First-principles data

Ca2MgSi3 (space group R-3m) was studied in PET-MAD-S 1.6 (machine-learned potential), where its arithmetic mean of the Voigt and Reuss shear moduli equals 36.85 GPa, its aggregate Young's modulus Y (VRH) equals 90.97 GPa, its c11 equals 90.82 GPa, its c12 equals 34.77 GPa, its c13 equals 28.38 GPa and its c33 equals 160.9 GPa. Al2BP3 (space group Imm2) (+2.25% biaxial strain in the (001) plane) was studied in DFT-r2SCAN, where its volume equals 17.8 Å³ per atom. Within MACE-MPA-0 (machine-learned potential), Y2RuNiZn (space group Imm2) (-1% biaxial strain in the (001) plane) (remark: without LO-TO splitting) is found to have a maximum zone-center phonon frequency (no LO-TO splitting) of 193 cm⁻¹. Sn2Cd3Se2Te3 (space group R3m) (on the lattice of Sn2Ge3Se2Te3) was studied in DFT-r2SCAN, where its mean nearest-neighbor separation equals 2.983 angstrom and its average Cd-site bond length (first coordination sphere) equals 2.990 angstrom. Mg7In (space group Fm-3m) was studied in DFT (LDA), where its ΔHf equals -0.04 eV/atom. Within PET-OMat-S (machine-learned potential), Ag2CuZn (space group C2/m) is found to have a bulk modulus B of 100 GPa. BeAl2Te4 (space group I-4) was studied in PET-OMat-S (machine-learned potential), where its c44 equals 28.67 GPa, its Poisson's ratio from the Hill-averaged bulk and shear moduli equals 0.229, its aggregate compressional wave velocity VP equals 3.719 km/s, its polycrystalline shear wave velocity equals 2.206 km/s and its Debye temperature from elastic constants equals 235.3 K. Ni3RhAl6 (space group Amm2) was studied in DFT-PBEsol, where its aggregate compressional wave velocity VP equals 6.404 km/s, its polycrystalline shear wave velocity equals 3.196 km/s and its Debye temperature from elastic constants equals 456.0 K. Mg3BN3 (space group P4/mmm) (+1.2% uniaxial strain along [001]) was studied in DFT (LDA), where its volume equals 10.4 Å³ per atom. As measured, unstrained Mg3BN3 (P63/mmc) has a volume of 12.46 Å³/atom (diffraction). CoAsO4 (space group C2/m) was studied in MACE-MPA-0+D3(BJ) (machine-learned potential), where its frequency of the lowest Γ-point optical mode (negative values denote imaginary frequencies) equals 184.1 cm⁻¹. Ga3Sb2 (space group P-3m1) was studied in DFT-r2SCAN, where its ρ × λ parallel to the c axis equals 17.30 10⁻¹⁶ Ω m². Tl2H2I3Br (space group Fmm2) (+1% biaxial strain in the (001) plane, other dimensions held) was studied in DFT-PBEsol, where its frequency of the lowest Γ-point optical mode (negative values denote imaginary frequencies) equals 18.88 cm⁻¹. Within PBEsol+SOC, Zr5Cr (space group Cmmm) is found to have a magnetic moment of 0.26 μB/atom. Mg2ZnO3 (space group I4/mmm) (-1.2% uniaxial strain along [110]) was studied in DFT-HSE06, where its calculated bandgap energy equals 4.28 eV. Within MACE-MPA-0 (machine-learned potential), LaPdIn2 (space group Cmcm) is found to have a volume of 24.2 Å³ per atom. As measured, LaPdIn2 (Cmcm) has a volume of 23.24 Å³/atom (diffraction). Al2NP (space group Pmc2_1) was studied in PET-OMat-S (machine-learned potential), where its arithmetic mean of the Voigt and Reuss shear moduli equals 63.94 GPa, its aggregate Young's modulus Y (VRH) equals 163.0 GPa, its Poisson's ratio from the Hill-averaged bulk and shear moduli equals 0.274, its estimated Vickers hardness (empirical correlation) equals 9.655 GPa, its aggregate compressional wave velocity VP equals 8.665 km/s and its polycrystalline shear wave velocity equals 4.832 km/s. Within DFT-r2SCAN, Sb2ZrO5 (space group Cmc2_1) is found to have a calculated minimum direct energy gap of 2.705 eV. Within N12, BaSiF6 (space group Fm-3m) is found to have a relative permittivity εr (electronic contribution, averaged over directions) of 1.744, a long-wavelength refractive index n∞ averaged over polarisation directions of 1.321 and an optical anisotropy Δn (ne − no) of 0.000. Within DFT-HSE06, Cs2RbMg3H9 (space group R-3m) (-2% uniaxial strain along [11-20]) is found to have a cell parameter along the c axis of 22.23 angstrom, a mass per unit volume of 3.005 g cm⁻³, a mean nearest-neighbor separation of 2.204 angstrom, a d_min(Rb–first shell) of 3.014 angstrom, a largest Rb–ligand distance in the first coordination shell of 3.180 angstrom and a mean lateral strain ε_lat of 0.349 %. Within MS1, KCuCl2 (space group I-42d) (-0.75% biaxial strain in the (001) plane) is found to have a calculated bandgap energy of 1.75 eV. Within LDA (VWN), At2Br (space group C2) is found to have a calculated minimum direct energy gap of 0.764 eV. Within DFT-r2SCAN, YPd5Sb (space group P4/mmm) is found to have a volume of 18.1 Å³ per atom. Within DFT-r2SCAN, NaMg2AlS4 (space group I-42m) (-2.4% biaxial strain in the (100) plane) is found to have a volume of 22.1 Å³ per atom. Within DFT-HSE06, MgZnSe2 (space group R-3m) (remark: doubtful) is found to have a hole effective mass (harmonic mean over directions) of 0.522 m_e. Sr2CaO3 (space group P-3m1) was studied in DFT-r2SCAN, where its frequency of the lowest Γ-point optical mode (negative values denote imaginary frequencies) equals 101.0 cm⁻¹, its average lattice thermal conductivity at 300 K equals 8.297 W/(m K), its in-plane (⊥ c) lattice thermal conductivity at 300 K equals 8.360 W/(m K), its lattice thermal conductivity in the c direction at 300 K equals 8.170 W/(m K) and its isotopically pure lattice thermal conductivity κ_pure at 300 K, averaged over x, y and z equals 8.331 W/(m K). Zr3Ti2NbN6 (space group P3m1) was studied in DFT-PBEsol, where its ΔHf equals -1.77 eV/atom. Within rev-vdW-DF2, NbVSe5 (space group C2) is found to have a volume of 22.3 Å³ per atom. Within DFT-HSE06, Zr2TiZn (space group P4/mmm) is found to have a c13 of 98.10 GPa, a c33 of 112.7 GPa, a c44 of 82.73 GPa, a Poisson's ratio from the Hill-averaged bulk and shear moduli of 0.339, an aggregate compressional wave velocity VP of 4.944 km/s and a polycrystalline shear wave velocity of 2.438 km/s. Cu3AsS4 (space group P-43m) (+1.6% biaxial strain in the (001) plane) was studied in DFT-HSE06, where its frequency of the lowest Γ-point optical mode (negative values denote imaginary frequencies) equals 65.38 cm⁻¹. Fe3Cu4Ga (space group P4/mmm) was studied in DFT-PBEsol, where its polycrystalline shear wave velocity equals 2.764 km/s and its Debye temperature from elastic constants equals 407.9 K. Within DFT (LDA), rocksalt InP (+1% biaxial strain in the (110) plane) is found to have a volume of 20.1 Å³ per atom. When unstrained InP (F-43m) is measured, the volume is 25.03 Å³/atom (diffraction). Cd5OS4 (space group I-4m2) was studied in DFT-r2SCAN, where its ΔHf equals -0.87 eV/atom.